Simulation summary

| crystal | functional | atomic volume [Å³ per atom] | measured |
|---|---|---|---|
| CsCl-type RuAl | optB88-vdW | 13.6 | volume = 13.39 Å³/atom (diffraction) |